DFT results

formula & symmetry & theory & bulk modulus [GPa] & experiment \\
\hline
CaTi$_4$Sn$_3$O$_{12}$ & I4mm & r²SCAN & 85 & - \\
InGaTeSe & Pnma & r²SCAN & 17 & - \\
Pt$_2$ZnAl & I4/mmm & r²SCAN & 205 & - \\
ScPt$_5$Ge & P4/mmm & r²SCAN & 210 & - \\
PbSn$_7$Te$_8$ & Pmmm & r2SCAN+rVV10 & 46 & - \\
Pt$_4$Ga$_3$Ge$_5$ & P$\bar{4}$3m & r²SCAN & 133 & - \\
WNiPt & Pmmn & r²SCAN & 290 & - \\
Yb$_2$Si$_5$N$_8$ & Cc & r²SCAN & 178 & - \\
KV$_2$Mo$_2$O$_8$(AsO$_4$) & P1 & r2SCAN+rVV10 & 33 & - \\
HfZrCN & P4/mmm & r²SCAN & 257 & - \\
Ag$_2$CrO$_4$ & Fddd & r²SCAN & 65 & Ag2CrO4 (Pnma): bulk modulus = 52 GPa (powder, 295 K, X-ray diffraction in a diamond-anvil cell to 3.5 GPa) \\
GeSeS & P4$_2$/nmc & r2SCAN+D4 & 20 & - \\
Rb$_2$MgZn$_2$Si$_2$H$_{10}$ & P$\bar{1}$ & r²SCAN & 12 & - \\
LiAlC & Pnma & r2SCAN+rVV10 & 126 & - \\
Ti$_3$Re$_2$AuHg & Cmmm & r²SCAN & 177 & - \\
RbVO$_2$ & R$\bar{3}$m & r²SCAN & 116 & - \\
half-Heusler ScAuSn & - & r²SCAN & 101 & - \\
PbO & Pnma & r²SCAN & 18 & PbO (massicot, Pbcm): bulk modulus = 23 GPa (isothermal) \\
Co2BeSi & Fm-3m & PBEsol & 247 & - \\
CuAl$_3$PN$_5$ & P2$_1$ & r2SCAN+rVV10 & 217 & - \\
Co5Si3 & P63/mcm & r²SCAN & 197 & - \\
MgPdIn & F$\bar{4}$3m & r²SCAN & 78 & - \\
Sm$_5$Pt$_2$Pb & I4/mcm & r²SCAN & 62 & - \\
BaSiSe$_3$ & Pnma & r²SCAN & 35 & - \\